Calculated properties

| crystal | symmetry | system | functional | remark | static dielectric constant | observed |
|---|---|---|---|---|---|---|
| TaNO | C2/m | -2.4% biaxial strain in the (001) plane, other dimensions held | PBEsol | - | 29.8 | - |
| Al₃BGaP₅ | R3m, #160 | +2% biaxial strain in the (0001) plane | PBEsol | doubtful | 11.7 | - |
| Br₂Ca₄PSb | P2/m, #10 | - | PBEsol | doubtful | 17.4 | - |
| Cd₃MgSeTe₃ | Pmm2, #25 | +2% uniaxial strain along [010], other dimensions held | r2SCAN | - | 10.0 | - |
| Br₆CsLiRbRh | P3m1, #156 | +3% biaxial strain in the (11-20) plane, other dimensions held | r2SCAN | - | 8.0 | - |
| BaSrO4 | Cmmm | +0.5% biaxial strain in the (100) plane | LDA | - | 19.7 | - |
| As₄Be₂GeSn | I4̄, #82 | - | PBEsol | doubtful | 14.9 | - |
| BeLi₂S₄Sn | I4̄, #82 | on the lattice of Li2BeSnSe4 | r2SCAN | - | 8.8 | - |
| AlGaSe5 | I-4 | - | r2SCAN+D3(BJ)-ATM | - | 22.5 | - |
| delafossite AgAlO2 | R-3m | +4.5% shear strain between [0001] and [11-20] | PBEsol | - | 10.8 | - |
| CsScS2 | R-3m | - | r2SCAN | - | 14.1 | - |
| rubidium zinc chloride | I4/mmm, #139 | - | r2SCAN | doubtful: two programs disagree under PBEsol | 11.6 | - |
| Br₆In₂RbY | R3, #146 | on the lattice of RbYIn2Cl6 | r2SCAN | - | 10.8 | - |
| wurtzite gallium monophosphide | - | +0.75% biaxial strain in the (10-10) plane | PBEsol | doubtful | 12.4 | unstrained GaP (zincblende, F-43m): static permittivity 11.1 (298 K) |
| potassium azide | R3̄m, #166 | +4.5% shear strain between [1-100] and [11-20] | PBEsol | - | 4.6 | unstrained KN3 (I4/mcm): static permittivity 6.9 |
| orthorhombic MgSiN2 | Pna21 | +2.25% biaxial strain in the (100) plane, other dimensions held | r2SCAN | - | 9.0 | unstrained MgSiN2 (Pna21): static permittivity 9.5 (powder) |